Formula; Space group; Case; measured; Theory; Remark; Result
TiMoC; #109; -; -; r²SCAN; -; "in-plane ρλ product 13.35 10⁻¹⁶ Ω m²; out-of-plane (c-axis) ρλ product 17.61 10⁻¹⁶ Ω m²; ν_VRH 0.338; longitudinal acoustic velocity (polycrystalline average) 6.713 km/s; polycrystalline transverse sound velocity 3.323 km/s; Θ_D (elastic) 473.4 K"
YAl2Si2; #164; -; -; vdW-DF-C09; -; electronic density of states near the Fermi level (within about 0.2 eV) 0.328 states/eV per atom
LaSc3As4; #221; -; -; LDA; -; Θ_D (elastic) 364.1 K
AlBP2; #115; -; -; PBEsol on HSE06 bands with spin–orbit coupling; doubtful; "hole mobility μ_h at 300 K (averaged over directions) 399.1 cm²/(V s); hole mobility parallel to c at T = 300 K 387.4 cm²/(V s); mean hole mobility transverse to the applied stress at 300 K 396.2 cm²/(V s)"
CuIr; #123; -; -; GGA-PBEsol; -; volume per atom 13 Å³/atom
cubic perovskite KTaO3; -; -0.75% biaxial strain parallel to (001); unstrained KTaO3 (Pm-3m): smallest direct gap = 4.15 eV (295 K, spectroscopic ellipsometry); HSE06@PBE; -; calculated minimum direct energy gap 4.583 eV
alpha-GeTe; -; -1% biaxial strain parallel to (0001); -; HSE; -; calculated minimum direct energy gap 0.714 eV
tetragonal PbTiO3; -; -; formation enthalpy = -286.5 kcal/mol, or -2.485 eV/atom (distorted CaTiO3 type, 298 K); GGA-PBE; doubtful: it includes the strain energy of another functional's geometry; formation energy from the elements -2.3 eV/atom